Within DFT (PBE), La2CdSi (Amm2) (remark: doubtful: the average over energy may be far from the value at the Fermi level itself, and can even change the other way) is found to have a density of states within about 0.2 eV of the Fermi level of 1.058 states/eV per atom. CNTi2 (R-3m) (biaxial ε_∥ = +2.25%, (0001) plane) was studied in AM05, where its computed band gap equals 0.00 eV. Within SevenNet-l3i5 (machine-learned potential), pre-perovskite lead(II) titanate is found to have an energy of formation of -2.32 eV per atom. In the lab, PbTiO3 (P4mm) shows a formation enthalpy of -1195 kJ/mol (298 K). Within PET-MAD-S 1.6 (machine-learned potential), C5Si (P-3m1) is found to have a volume of 7.2 Å³ per atom. Within DFT (PBEsol), ZrHf3C3Sn (P3m1) (at 6 GPa) is found to have a lattice constant a of 3.649 Å, a lattice constant c of 11.36 Å, a density of 9.909 g/cm³ and a mean distance to the nearest neighbour of 2.230 Å. Within WC, Y2ScAlN4 (I4/mmm) is found to have a computed smallest direct gap of 0.398 eV. Within DFT (PBE), Rb6InAlO6 (Cm) is found to have a density of 4.071 g/cm³, a mean distance to the nearest neighbour of 2.296 Å, a lattice constant a of 7.436 Å, a lattice constant b of 11.88 Å, a lattice constant c of 7.090 Å and a β of the conventional cell of 102.1 °. BiSb3Te6 (R3m) was studied in PET-OMat-S+D3(BJ) (machine-learned potential), where its volume equals 32.4 Å³ per atom. AsMn9Mo4 (P6_3/mmc) was studied in DFT (PBE), where its net moment equals 1.66 μB per atom. LaO6Y3 (R-3) (R3-ordered, unlike-pair fraction 12%) was studied in r2SCAN meta-GGA (remark: doubtful: it includes the strain energy of another functional's geometry), where its energy of formation equals -3.83 eV per atom. HfO8Ti3 (C2/m) (shear strain of +0.75% between the [100] and [010] directions) was studied in optB88-vdW, where its computed band gap equals 1.88 eV. Within PBEsol+D3(BJ), stannite AZTS (under biaxial strain of +2.4% in the (100) plane, other dimensions fixed) is found to have a computed smallest direct gap of 0.184 eV. InGaSb2 (P3m1) was studied in PW91, where its volume equals 33.1 Å³ per atom. Hf3N8Si3 (P-6) was studied in DFT (PBEsol), where its density equals 6.490 g/cm³, its mean distance to the nearest neighbour equals 1.826 Å, its lattice constant a equals 8.297 Å, its lattice constant c equals 3.141 Å and its mean distance from the Hf site to its 4 nearest neighbours equals 2.013 Å. Within DFT (PBE), a 2D form of MoReS7SeV2 (remark: doubtful) is found to have an ionization potential of 5.48 eV. Ba2O6SiTi (Fm-3m) was studied in r2SCAN+D3(BJ), where its bulk modulus equals 199 GPa. 2H-carborundum (shear strain of +3.38% between the [0001] and [1-100] directions) was studied in revPBE, where its energy relative to the unstrained cell equals 5.674 meV/atom and its shear stress equals 5.068 GPa. MgSb2O6 (Cmmm) was studied in MACE-MPA-0 (machine-learned potential), where its energy of formation equals -1.87 eV per atom. In the lab, MgSb2O6 (P42/mnm) shows a formation enthalpy of -1733 kJ/mol (at 298 K, from the Gibbs energy and entropy). CdPbSeTe (P3m1) was studied in PET-OMAD-S (machine-learned potential), where its energy of formation equals -0.32 eV per atom. Within HSE06@PBE, Li2NO2P (Cmc2_1) is found to have a computed smallest direct gap of 7.463 eV. Within DFT (PBEsol), a 2D form of indium(II) telluride (InTe) (lattice parameters set to InSe values) (remark: without LO-TO splitting) is found to have a top optical phonon of 229 cm⁻¹. Within DFT (PBE), potassium orthotungstate (K2WO4) (C2/m) (biaxial ε_∥ = -0.8%, (001) plane) is found to have a computed smallest direct gap of 4.923 eV. Within WC, Co3Pd2RuSi3 (Amm2) (remark: doubtful: it includes the strain energy of another functional's geometry) is found to have an energy of formation of -0.49 eV per atom. Within rev-vdW-DF2, GeSb2S4 (R3m) is found to have a volume of 23.3 Å³ per atom. Within DFT-LDA, Cu3S4 (Fd-3m) is found to have a volume of 15.8 Å³ per atom. hafnium(IV) silicate (HfSiO4) (F-43m) was studied in PET-MAD-S 1.6 (machine-learned potential) (remark: without LO-TO splitting), where its top optical phonon equals 1065 cm⁻¹. When HfSiO4 (I41/amd) is measured, the highest zone-centre phonon is 1018 cm⁻¹ (Raman spectroscopy). C5Hf2MoNb2 (R-3m) was studied in DFT (PBE), where its density equals 10.04 g/cm³, its mean distance to the nearest neighbour equals 2.250 Å, its lattice constant a equals 3.204 Å, its lattice constant c equals 39.01 Å and its mean distance from the Hf site to its 6 nearest neighbours equals 2.298 Å. Within LDA (VWN), InAl3N2P2 (Pm) is found to have a computed band gap of 0.00 eV. Within GFN1-xTB (tight binding), Ge3Si2Sn (P3m1) (uniaxial strain ε = +0.5% along [0001]) is found to have a volume of 24.7 Å³ per atom. As2PbSi (R3m) was studied in rev-vdW-DF2, where its density of states within about 0.2 eV of the Fermi level equals 0.146 states/eV per atom. Within DFT-LDA, MoW (Cmmm) (biaxial ε_∥ = +3%, (010) plane) (remark: without LO-TO splitting) is found to have a top optical phonon of 234 cm⁻¹. hexagonal close-packed elemental lithium (+2% axial strain along [11-20] at fixed cross-section) was studied in optB88-vdW (remark: without LO-TO splitting), where its top optical phonon equals 313 cm⁻¹.